formula & space group & case & theory & remark & result & experimental value \\
\hline
Ga & Fmmm & - & PBE+D3(BJ) & - & DOS near E$_F$ (about ±0.4 eV) 0.349 states/eV per atom & - \\
hexagonal Mg$_2$Ni & P6$_2$22, #180 & -2.4% biaxial strain in the (10-10) plane & LDA & - & DOS near E$_F$ (about ±0.4 eV) 0.460 states/eV per atom & - \\
Pb$_3$HfNb$_2$O$_9$ & Cmmm, #65 & -0.5% biaxial strain in the (001) plane & r2SCAN & - & DOS near E$_F$ (about ±0.4 eV) 0.305 states/eV per atom; ΔE vs. the undeformed cell 0.888 meV/atom; average in-plane stress (σ$_{xx}$ + σ$_{yy}$)/2 (tensile > 0) -1.951 GPa & - \\
Td-WTe$_2$ & - & +2% uniaxial strain along [010] & PBE+D3(BJ) & - & DOS near E$_F$ (about ±0.4 eV) 0.320 states/eV per atom; ΔE vs. the undeformed cell 4.512 meV/atom; uniaxial stress (+ tensile, − compressive) 2.839 GPa & - \\
Ta$_5$NbC$_6$ & C2/m, #12 & +1.6% uniaxial strain along [100], other dimensions held & r2SCAN & - & DOS near E$_F$ (about ±0.4 eV) 0.310 states/eV per atom; ΔE vs. the undeformed cell 5.181 meV/atom; uniaxial stress (+ tensile, − compressive) 9.170 GPa & - \\
Sr$_5$V$_5$Si$_6$ & Cm, #8 & - & PBEsol & - & DOS near E$_F$ (about ±0.4 eV) 0.578 states/eV per atom & - \\
CoNiSi$_4$ & I4$_1$/amd, #141 & +1.6% uniaxial strain along [110], other dimensions held & PBE & - & DOS near E$_F$ (about ±0.4 eV) 0.209 states/eV per atom; ΔE vs. the undeformed cell 2.934 meV/atom; uniaxial stress (+ tensile, − compressive) 4.487 GPa & - \\
HfNbSi$_2$C$_4$ & P3m1, #156 & +0.75% uniaxial strain along [0001] & LDA & - & DOS near E$_F$ (about ±0.4 eV) 0.267 states/eV per atom & - \\
C14 Laves phase TiFe$_2$ & - & +1.2% uniaxial strain along [0001] & r2SCAN & doubtful & DOS near E$_F$ (about ±0.4 eV) 0.646 states/eV per atom; spin polarisation of the electronic states near the Fermi level -13.81 %; largest single-site spin moment (m$_{max}$) 2.421 Bohr magnetons & TiFe2 (P63/mmc): ordered moment = 1.4 μB (for Fe, the largest, on the 6h site, at 4 K) \\
Ti$_2$TaNbO$_8$ & Pm, #6 & +0.8% biaxial strain in the (100) plane & PBEsol & doubtful & DOS near E$_F$ (about ±0.4 eV) 0.476 states/eV per atom & - \\
MoSTe & P3m1, #156 & +1% biaxial strain in the (0001) plane, other dimensions held & LDA & - & DOS near E$_F$ (about ±0.4 eV) 0.113 states/eV per atom & - \\
Zn$_8$SnSiGe$_2$ & I4/mmm, #139 & - & r2SCAN & - & DOS near E$_F$ (about ±0.4 eV) 0.192 states/eV per atom & - \\